Computed values

TaVGe2Si2 (space group Cm); PBEsol; Fermi-level density of states: 0.336 states/eV per atom
monoclinic ordered Hf0.25Ti0.75O2 (space group Pm); PBE; volume per atom: 18 Å^3/atom
cubic ZnTe (space group F-43m), -1.6% [001] uniaxial strain; RPBE; E_strain: 0.954 meV per atom; σ_uniaxial (tensile > 0): -0.604 GPa
monoclinic Bi3SbTe6 (space group Pm), +2.4% [100] uniaxial strain; GFN1-xTB (tight binding); volume per atom: 30 Å^3/atom
monoclinic CrBiO2F2 (space group C2/c); PBE+U; net spin moment: 0.0 Bohr magnetons per atom
orthorhombic MnFeLiO4 (space group Imma); r²SCAN; net spin moment: 0.3 Bohr magnetons per atom
cubic Ni3CdO4 (space group Pm-3m); PBEsol; a-axis lattice constant: 4.295 angstrom; ρ: 7.386 g/cc; nearest-neighbor distance averaged over all atoms: 2.148 angstrom; d_min(Ni–first shell): 2.148 angstrom; maximum distance from Ni to its first-shell neighbors: 2.148 angstrom
trigonal SnHfSSe3 (space group P3m1); PBE+D3(BJ); volume per atom: 24 Å^3/atom
monoclinic Sb2O5 (space group P21/c); SevenNet-0 (machine-learned potential); volume per atom: 12 Å^3/atom; vs expt.: Sb2O5 (C2/c): volume 11.37 Å³/atom (diffraction)
rhombohedral NiPtNb2Si2 (space group R-3m), constrained to the Nb2CoNiSi2 lattice; TPSS; DOS within ~0.2 eV of E_F: 0.681 states/eV per atom
MgZnO2 (space group R-3m), -1% uniaxial strain along [0001]; PBEsol; volume per atom: 9 Å^3/atom
rhombohedral AgLaO2 (space group R-3m); HSEsol; calculated E_g^dir: 4.312 eV
AlNbO4 (space group P21/c), at 6 GPa; PBEsol (remark: doubtful); electron effective mass: 1.10 m0
Fe2Co5Ni (space group P4/mmm), +2% uniaxial strain along [001]; EAM (force field); volume per atom: 11 Å^3/atom
monoclinic Sn2Ge5Se7 (space group C2/m); LDA; heat of formation: -0.3 eV/atom
hexagonal Zn3Rb2N2Te (space group P6/mmm); MACE-MPA-0 (machine-learned potential); volume per atom: 28 Å^3/atom
hexagonal MoSSe (space group P63mc); LDA (remark: doubtful: it includes the strain energy of another functional's geometry); energy difference ΔE with respect to the P-6m2 ordered configuration: -7.103 meV per atom
trigonal ordered AlP0.5As0.5 (space group P3m1), -0.75% (0001) biaxial strain; GFN1-xTB (tight binding); E_strain: 1.114 meV per atom; average in-plane stress (tensile positive): -1.125 GPa
monoclinic Mo2NbSe4 (space group C2/m), +1% [001] uniaxial strain; PBE; DOS within ~0.2 eV of E_F: 0.607 states/eV per atom; E_strain: 0.611 meV per atom; σ_uniaxial (tensile > 0): 1.154 GPa
4H-ZnS, +1% (0001) biaxial strain; HSE06@PBE; calculated band-gap energy: 3.5 eV; vs expt.: unstrained ZnS (4H, P63mc): band gap 3.85 eV
C (space group R-3); MACE-MPA-0 (machine-learned potential); modulus of rigidity (Hill average): 453.7 GPa; isotropic Young's modulus in the Voigt–Reuss–Hill (VRH) scheme: 1001 GPa; structural energy difference relative to the P63/mmc form: 835.0 meV per atom; ν (Hill average): 0.103; Vickers hardness predicted by an empirical model: 68.51 GPa; longitudinal acoustic velocity (polycrystalline average): 16.83 km s⁻¹; vs expt.: C (Fd-3m): shear modulus 535.7 GPa (295 K, Voigt-Reuss-Hill average of measured elastic constants); C (cubic, Fd-3m): Poisson's ratio 0.0704 (298 K, quasi-isotropic); C (diamond, Fd-3m): Young's modulus 1200 GPa (298 K), Knoop hardness 8000 kgf/mm² (natural), longitudinal speed of sound 18 km/s (293 K)
w-InN; LAK; volume per atom: 16 Å^3/atom; vs expt.: volume 15.39 Å³/atom (diffraction)
In3As2Sb (space group P3m1); PBE+D3 (remark: doubtful: it includes the strain energy of another functional's geometry); heat of formation: -0.2 eV/atom
tetragonal Sn4PbSe5 (space group I4/mmm), +2.4% [100] uniaxial strain; LDA (VWN); calculated band-gap energy: 0.0 eV
tetragonal TiZrCa2O6 (space group P4/mmm); HSE06; calculated band-gap energy: 3.2 eV
rhombohedral HgBa2B2O6 (space group R-3m); SevenNet-l3i5+D3(BJ) (machine-learned potential); volume per atom: 14 Å^3/atom
NaCl-type BiSc, +0.5% [111] uniaxial strain; r²SCAN; DOS within ~0.2 eV of E_F: 0.153 states/eV per atom; mean magnitude of the group velocity on the Fermi surface: 6.297 10⁵ m/s; E_strain: -0.070 meV per atom; σ_uniaxial (tensile > 0): 0.316 GPa
moschelite (HgI) (space group I4/mmm); SevenNet-0 (machine-learned potential) (remark: doubtful: it includes the strain energy of another functional's geometry); heat of formation: -0.3 eV/atom; vs expt.: formation enthalpy -121.34 kJ/mol for Hg2I2 (298 K)
cubic ZrO; RPBE (remark: doubtful); mean magnitude of the group velocity on the Fermi surface: 7.068 10⁵ m/s
ZnIn2P2Br2 (space group R3m); LDA; calculated band-gap energy: 0.0 eV
rhombohedral ordered Ga1.5Al0.5S3 (space group R3); MACE-MPA-0 (machine-learned potential); heat of formation: -0.6 eV/atom
cubic ZrNiCe2O6 (space group Fm-3m); r²SCAN; largest atomic spin magnetic moment: 1.603 μB